Cd3MgS4 (C2/m, #12) / PET-OMat-S (machine-learned potential) / volume 20.1 Å^3/atom
ZrMgLi2Se4 (P2/m, #10) / r2SCAN / calculated Eg (direct) 0.881 eV
Ga3InSb4 (Pm, #6) / SG4 / volume 29.8 Å^3/atom
Ta2ZrTiSi2 (I4mm, #107) / PBEsol / volume 17.0 Å^3/atom
BaSe (P63/mmc) / PET-OMAD-S (machine-learned potential) / volume 34.9 Å^3/atom; vs experiment: BaSe (Fm-3m): volume 35.94 Å³/atom (diffraction)
Sn2W (I4/mcm, #140) / HSE06 / elastic tensor component C33 327.9 GPa / elastic tensor component C44 91.89 GPa / VRH Poisson's ratio 0.215 / speed of sound (longitudinal, polycrystalline) 4.966 km/s / polycrystalline shear wave velocity 2.992 km/s / ΘD (elastic) 359.5 K
GaAgV (P4/nmm, #129) / PET-MAD-S 1.6 (machine-learned potential) / volume 15.2 Å^3/atom
Pt2Nb (Immm, #71) / optB88-vdW / density of states within about 0.2 eV of the Fermi energy 0.591 states/eV per atom / mean Fermi velocity ⟨vF⟩ 5.927 10⁵ m/s
hcp Zn (P63/mmc), started as hcp / r2SCAN / bulk resistivity at room temperature 6.2 μΩ cm; vs experiment: resistivity 5.9 μΩ cm (polycrystal, 293 K, handbook value)
magnesium gallium selenide (R-3m, #166) / rev-vdW-DF2 / ΔEf -0.77 eV/atom
Li4Cs2PSb (Pmm2, #25) / PBEsol / calculated Eg (direct) 0.708 eV
W2TaB6 (R-3m, #166), -1% uniaxial strain along [11-20] / r2SCAN / lowest ω_opt(Γ) (< 0 if imaginary) 96.49 cm^-1
Al2VZr (I4/mmm, #139), on the lattice of TiVAl2 / r2SCAN / basal-plane ρλ 11.46 10⁻¹⁶ Ω m² / product of resistivity and electron mean free path along the c direction 11.88 10⁻¹⁶ Ω m²
GaY2Te (R-3m, #166) / PBEsol (remark: without LO-TO splitting) / highest-frequency Γ mode without LO–TO splitting 201 cm^-1
GaAl4Ni (P4/mmm, #123) / PET-OMat-S (machine-learned potential) / ΔEf -0.25 eV/atom
Cs2SrMnI2Br4 (I4/mmm) / HSE06 / volume 40.1 Å^3/atom
GaMn2Ti (Fm-3m, #225) / PBEsol (remark: doubtful) / volume 12.6 Å^3/atom
Cs2GeCl5Br (I4mm, #107) / HISS (remark: without LO-TO splitting) / highest-frequency Γ mode without LO–TO splitting 320 cm^-1
rocksalt magnesium selenide, -0.75% uniaxial strain along [111] / LDA / volume 19.5 Å^3/atom
Ag2Y2Ba2S2TeSe3 (Cm, #8) / PBEsol / mass density 5.933 g/cc / ⟨dNN⟩ 2.703 Å / lattice parameter a 13.99 Å / lattice constant b 4.210 Å / unit-cell parameter c 10.42 Å / angle β between the conventional lattice vectors a and c 90.14 °
Au2Cs4SbP (Amm2, #38) / PET-OMat-S (machine-learned potential) / ΘD (elastic) 79.67 K
Al4GaAs2P3 (I-4m2, #119) / vdW-DF-cx / hole effective mass (harmonic mean over directions) 0.303 m0
NbMg4PN6 (Cm, #8) / PET-OMAD-S (machine-learned potential) / G_VRH 64.46 GPa / VRH-averaged elastic modulus E 167.2 GPa / VRH Poisson's ratio 0.297 / speed of sound (longitudinal, polycrystalline) 7.982 km/s / polycrystalline shear wave velocity 4.290 km/s / ΘD (elastic) 622.0 K
LaTa2Ru3 (P4/mmm) / HSE06 / ΔEf -0.50 eV/atom